First-principles data

| Compound | Space group | Case | Functional | Result | experiment |
|---|---|---|---|---|---|
| Cd2Ge2AsP3 | Pc | - | G0W0 with spin-orbit coupling | calculated energy gap 1.49 eV | - |
| rhombohedral LiGaAlSnSb | R3m, No. 160 | - | r2SCAN+rVV10 | ΔE_f -0.22 eV per atom | - |
| tetragonal Ag2ZnO2 | I4/mmm, No. 139 | - | HSEsol | ΔE_f -0.57 eV per atom | - |
| monoclinic Zn10Ni3O16 | C2/m, No. 12 | (310) slab, no spin | r2SCAN+U | specific surface energy 1.10 J/m2 | - |
| monoclinic Ba3Y2ScTi3N9 | C2/c, No. 15 | - | HSEsol | V/N 14.8 Å^3/atom | - |
| trigonal LiCa2C12As | P-3m1, No. 164 | - | DFT (PBEsol) | bulk resistivity at room temperature 7.0 μΩ·cm | - |
| AgCu2PSe4 | I-42m | temperature: 600, bands: hse06, carriers: holes, doping: 19 | AMSET without the carriers' screening of phonons (r2SCAN's bands fitted to HSE06's, with spin-orbit coupling) | AMSET thermopower at 600 K for 10¹⁹ cm⁻³ hole doping 414 μV K⁻¹; (S²σ)_max for hole doping (AMSET, T = 600 K) 34.1 μW/(cm K²); maximum p-type power factor along the best axis at 600 K from AMSET 35.2 μW/(cm K²); p-type power factor anisotropy at 600 K (AMSET, best-axis peak over worst-axis value at the same doping) 1.1; peak p-type ZT at 600 K with an assumed lattice thermal conductivity 0.95 | - |
| hexagonal VPd3 | P63/mmc, No. 194 | (10-10) slab | r2SCAN meta-GGA | specific surface energy 1.74 J/m2 | - |
| AgGaTe2 | I-42d | - | r2SCAN+rVV10 | calculated Kane energy E_P of the lowest direct interband transition 3.41 eV | - |
| gamma-AgI | - | - | r2SCAN+rVV10 | D_calc 5.63 g cm⁻³; energy relative to competing phases 22 meV atom⁻¹; atomization energy per atom 2.56 eV per atom | density = 5.69 g/cm³ (miersite, cubic, 298 K, X-ray cell volume); AgI (phase not stated): cohesive energy = 108.3 kcal/mol |
| SrAc2MoO6 | P21/c | - | r2SCAN meta-GGA | magnetization M 0.00 μ_B/atom | - |
| Al2Si2O7 | C2/c | - | r2SCAN meta-GGA | V/N 10.5 Å^3/atom | - |
| cubic Co2MnSn | Fm-3m, No. 225 | - | r2SCAN meta-GGA | V/N 13.2 Å^3/atom | volume = 13.57 Å³/atom (diffraction) |
| zinc-blende AlAs | F-43m, No. 216 | carriers: electrons | a thermal average over PBEsol's bands (fitted to HSE06's) | HSE06 conductivity effective mass of electrons 0.327 m_e | - |
| monoclinic Mo3O6F2 | P2/m, No. 10 | - | r2SCAN meta-GGA | maximum local magnetic moment 0.47 Bohr magnetons; magnetization 0.06 T; absolute spin polarisation at the Fermi level 26 % | - |
| tetragonal BaFe2As2 | I4/mmm, No. 139 | j: 0.5, double counting: fixed, bands: r2scan, kelvin: 600 | r2SCAN+DMFT at 600 K with J = 0.5 eV and a fixed double counting | relative change in ρ at one-tenth of the assumed scattering rate 64 % | - |